Be$_{3}$Sr$_{3}$NaB$_{3}$O$_{9}$F$_{4}$ (space group R3m), neutral B vacancy (VB), 46-atom host supercell by r2SCAN meta-GGA → largest on-site spin moment 0.849 μ_B
CaMoSiO5 (space group C2/c) by r2SCAN+D3(BJ)-ATM → largest on-site spin moment 1.208 μ_B
Ba2ZrTiO6 (space group Fm-3m), La substituting for Zr, 1 in 4 by DFT (PBEsol) → largest on-site spin moment 0.098 μ_B
ScZnCrO4 (space group Imma) by PBEsol+SOC → largest on-site spin moment 2.665 μ_B, largest orbital moment magnitude on any atom 0.033 μ_B
wolframite-type iron(II) molybdate (110) (space group P2/c, no. 13), 10.7 Å thick layer by HSE06 hybrid DFT (remark: doubtful: the run may have ended in a false, metastable or unconverged electronic or spin state) → largest on-site spin moment 4.115 μ_B
AlAg$_{2}$Mn$_{2}$S$_{6}$ (space group C2/m), (0 1 0)-oriented surface, 10.1 Å thick by HSE06 hybrid DFT → largest on-site spin moment 3.695 μ_B
TiVO4 (space group C2/m), (001) surface, 12.3 Å film by AM05 → largest on-site spin moment 0.898 μ_B
Li2MnBr2Cl2 (space group Pmm2) by HSE06 hybrid DFT → largest on-site spin moment 4.616 μ_B
NpS2 (space group P4/nmm) by HSE06 hybrid DFT → largest on-site spin moment 3.531 μ_B
VFrTe$_{2}$ (space group C2/c), (0 0 1)-oriented surface, 11.3 Å thick by DFT (PBEsol) → largest on-site spin moment 1.996 μ_B
Cu$_{3}$Ag$_{2}$F$_{8}$ (space group C2/m), (1 1 0)-oriented surface, 10.2 Å thick by PBEsol+U → largest on-site spin moment 0.753 μ_B
K2RuBr6 (space group C2/m) by r2SCAN meta-GGA → largest on-site spin moment 1.516 μ_B
MnKF$_{4}$ (space group P2$_{1}$/c), (0 1 0)-oriented surface, 11.5 Å thick by BEEF-vdW → largest on-site spin moment 3.696 μ_B
MnFrBr$_{3}$ (space group P6$_{3}$/mmc) by r2SCAN+rVV10 (remark: not the ground state) → largest on-site spin moment 4.610 μ_B
Ni2Ge3O8 (space group C2/m), (100) surface, 4.7 Å film by DFT (PBEsol) → largest on-site spin moment 1.442 μ_B
LiH$_{2}$AsOF$_{6}$ (space group Imma), neutral Li vacancy (VLi), 44-atom host supercell by OFR2 (remark: doubtful: differences from other cells or methods may come from unequal k-meshes, smearings or other settings) → largest on-site spin moment 0.335 μ_B
Ba8BO15 (space group Cm) by r2SCAN meta-GGA → largest on-site spin moment 0.080 μ_B
V$_{2}$CaO$_{5}$ (space group P2$_{1}$/m) by r2SCAN meta-GGA → largest on-site spin moment 0.768 μ_B
HfIrCoIn (space group F-43m), (110) surface, 4.5 Å film by DFT-LDA → largest on-site spin moment 0.000 μ_B
BiMnO$_{4}$ (space group I4$_{1}$/amd), (1 1 0)-oriented surface, 5.1 Å thick by DFT (PBEsol) → largest on-site spin moment 1.467 μ_B
SnMnTl$_{2}$Cl$_{6}$ (space group R$\bar{3}$), (11$\bar{2}$0)-oriented surface, 3.7 Å thick by r2SCAN+rVV10 (remark: not the ground state; doubtful: the result may have an error that comes from the set-up or the analysis) → largest on-site spin moment 4.417 μ_B
AgP$_{2}$VS$_{6}$ (space group P2/c) by HSE06+D3(BJ) (remark: not the ground state) → largest on-site spin moment 1.857 μ_B
HfVO4 (space group C2/m) by vdW-DF-cx → largest on-site spin moment 0.940 μ_B
AlCrTiC (space group P$\bar{6}$m2), neutral Al vacancy (VAl) (next to 6 Al and 6 Cr), 32-atom host supercell by r2SCAN meta-GGA (remark: doubtful) → largest on-site spin moment 1.920 μ_B
Cr4SnS8 (space group F-43m), (001) surface, 15.0 Å film by HSEsol → largest on-site spin moment 2.987 μ_B
LiScTiRuO6 (space group P21) by HSE06 hybrid DFT → largest on-site spin moment 1.565 μ_B
GdP$_{5}$ (space group P2$_{1}$/m) by HSE06 hybrid DFT → largest on-site spin moment 7.063 μ_B
H2Cu3O2F4 (space group P21/c) by BEEF-vdW (remark: not the ground state) → largest on-site spin moment 0.691 μ_B
TaBiO$_{4}$ (space group P$\bar{1}$), substitutional Ru on the Ta site (RuTa) (site 1 of 2), substituted fraction x = 1/4 by rSCAN (remark: doubtful: differences from other cells or methods may come from unequal k-meshes, smearings or other settings) → largest on-site spin moment 1.935 μ_B
PtK$_{2}$Br$_{4}$ (space group P4/mmm), substitutional Te on the Br site (TeBr), substituted fraction x = 1/16 by HSE06 hybrid DFT (remark: doubtful: the result may have an error that comes from the set-up or the analysis) → largest on-site spin moment 0.362 μ_B
CoBaSO (space group P2$_{1}$/m) by AM05 → largest on-site spin moment 1.957 μ_B [measured: CoBaSO (orthorhombic, BaZnSO type, Cmcm): ordered moment = 2.75 μB (for Co, neutron powder diffraction)]
NdNaSe$_{2}$ (space group R$\bar{3}$m), (11$\bar{2}$0)-oriented surface, 4.2 Å thick by DFT (PBEsol) → largest on-site spin moment 3.054 μ_B